HSE run on ordered Ga₀.₃₇₅Al₀.₆₂₅P₀.₁₂₅As₀.₈₇₅ in R3m, #160, under an applied pressure of 1.5 GPa finished: theoretical smallest direct gap = 2.199 eV
GGA-PBEsol run on TaAuGa₂ in P4/mmm, #123 finished: density of states within about 0.2 eV of the Fermi level = 0.359 states/eV per atom, mean Fermi velocity = 5.054 10⁵ m/s, shear modulus (Hill average) = 48.75 GPa, Young's modulus (Hill average) = 133.1 GPa, elastic constant C11 = 209.3 GPa, elastic constant C12 = 165.1 GPa
r2SCAN-L run on L12 VPd₃, ε_biax = -1% in the (001) plane finished: volume = 14.7 Å³ per atom [experiment: unstrained VPd3 (I4/mmm): volume 14.34 Å³/atom (diffraction)]
vdW-DF-cx run on KRb₂Ag₃O₆ in C2/m, #12, C2/m configuration, 67% heteroatomic pairs (remark: doubtful: it includes the strain energy of another functional's geometry) finished: energy relative to the P2/m order = 0.181 meV/atom
GGA-PBEsol run on Ba6MoW3O18 in R3 finished: energy of formation = -2.75 eV per atom
B1WC run on Cs₂NaInF₆ in Fm-3m, #225 finished: volume = 17.4 Å³ per atom [experiment: volume 17.65 Å³/atom (diffraction)]
r2SCAN+rVV10 run on ordered GeS₀.₅Se₁.₅ in Pm, #6 finished: density = 5.164 g/cm³, mean distance to the nearest neighbour = 2.489 Å, lattice constant a = 6.096 Å, lattice constant b = 3.553 Å, lattice constant c = 6.149 Å, β of the conventional cell = 90.00 °
GFN1-xTB (tight binding) run on 36H-SiC, ε_biax = -2.25% in the (0001) plane finished: mean electron mass = 0.75 electron masses [experiment: unstrained SiC (alpha, wurtzite, P63mc): electron mass 0.6 m_e (300 K)]
r²SCAN run on Rh₃Zn₂In in P4/mmm, #123 finished: lattice constant a = 3.069 Å, lattice constant c = 9.127 Å, density = 10.71 g/cm³, mean distance to the nearest neighbour = 2.629 Å
r²SCAN run on Si₂CP₄ in Aea2, #41 finished: volume = 21.0 Å³ per atom
HSE run on Hf₂FeIr₃ in Cmmm, #65, +0.75% [001] uniaxial strain finished: theoretical band gap = 0.00 eV
GGA-PBEsol run on Ca2FeTaO6 in P4/mmm (remark: doubtful) finished: energy of formation = -2.63 eV per atom
BLYP run on MnP-type IrSi in Pnma, +1.5% biaxial strain in the (001) plane, other dimensions held finished: density of states within about 0.2 eV of the Fermi level = 0.477 states/eV per atom
r²SCAN run on huntite-type YAl₃B₄O₁₂, under an applied pressure of 4 GPa (remark: doubtful) finished: mean electron mass = 2.46 electron masses
WC run on ordered Rb₀.₄Na₀.₆Br in C2/m, #12 finished: mean electron mass = 0.34 electron masses
r2SCAN+D3(BJ) run on C₁₀H₁₈Br₂N₄O₂Sn in P-1, #2 finished: volume = 10.9 Å³ per atom
r²SCAN run on zeta′-Au₅Sn, ε_biax = -3% in the (11-20) plane finished: volume = 18.3 Å³ per atom [experiment: unstrained Au5Sn (R32): volume 17.88 Å³/atom (diffraction)]
r²SCAN run on Fe3N2 in I4/mmm (remark: doubtful: it includes the strain energy of another functional's geometry) finished: energy of formation = 0.16 eV per atom
r²SCAN run on ordered Cs₀.₅Rb₀.₅Cu₃Se₂ in Cm, #8 finished: mean distance from the Cu site to its first shell of neighbours = 2.654 Å
rVV10 run on Li₂ReCl₆ in P-31m, #162, lattice fixed to that of Li₂ReBr₆ finished: shear modulus (Hill average) = 3.68 GPa, Young's modulus (Hill average) = 8.27 GPa, elastic constant C11 = 23.30 GPa, elastic constant C12 = 6.60 GPa, elastic constant C13 = -1.93 GPa, elastic constant C33 = 2.07 GPa
r²SCAN run on Pd₂Se in P6₃/mmc, #194, lattice fixed to that of Pd₂Te finished: density of states within about 0.2 eV of the Fermi level = 0.693 states/eV per atom
GGA-PBEsol run on Ba₂WCuO₆ in I4/mmm, #139, ε_biax = -1% in the (001) plane finished: density of states within about 0.2 eV of the Fermi level = 0.105 states/eV per atom, spin polarisation near the Fermi level = 3.92 %, largest spin moment on one atom = 0.534 μB, energy relative to the unstrained cell = 2.197 meV/atom, mean in-plane stress, positive in tension = -2.692 GPa
GGA-PBEsol run on CoNi₂Zn in P4/mmm, #123 finished: lattice constant a = 2.520 Å, lattice constant c = 6.896 Å, density = 9.162 g/cm³, mean distance to the nearest neighbour = 2.453 Å
GGA-PBEsol run on Fe₂CoNi in P4/mmm, #123, ε_biax = -4.5% in the (110) plane (remark: doubtful) finished: energy relative to the unstrained cell = 68.88 meV/atom
r²SCAN run on Pt₂CuAl₄ in I4/mmm, #139 finished: elastic constant C44 = 61.16 GPa, Poisson's ratio (Hill average) = 0.289, longitudinal speed of sound in a polycrystal = 4.989 km/s, transverse speed of sound in a polycrystal = 2.717 km/s, elastic Debye temperature = 366.6 K
HSE run on Ag₂SO₃ in P2₁/c, #14 finished: theoretical band gap = 3.53 eV [experiment: optical gap 3.31 eV (powder, UV-vis diffuse reflectance)]
EV93 run on FeCoAl in P6₃/mmc, #194 finished: net moment = 1.09 μB per atom
DFT-LDA run on CrB-type CuZr (remark: doubtful: it includes the strain energy of another functional's geometry) finished: energy of formation = -0.16 eV per atom
HSE run on RbAlS₂ in C2/c, #15 finished: energy of formation = -1.43 eV per atom
rVV10 run on C6H8In2O4 in P-1 (remark: without LO-TO splitting) finished: top optical phonon = 3262 cm⁻¹
r2SCANh run on orthorhombic BaSi2 in Pnma, +3.6% biaxial strain in the (100) plane finished: theoretical smallest direct gap = 1.477 eV [experiment: BaSi2 (Pnma): smallest direct gap 1.39 eV (film, 500 nm, 295 K, direct absorption edge from photocurrent spectrum)]
GGA-PBEsol run on Cr2O3 in Immm, spins parallel finished: largest spin moment on one atom = 2.365 μB [experiment: Cr2O3 (corundum, R-3c): ordered moment 2.76 μB (for Cr, extrapolated to 0 K)]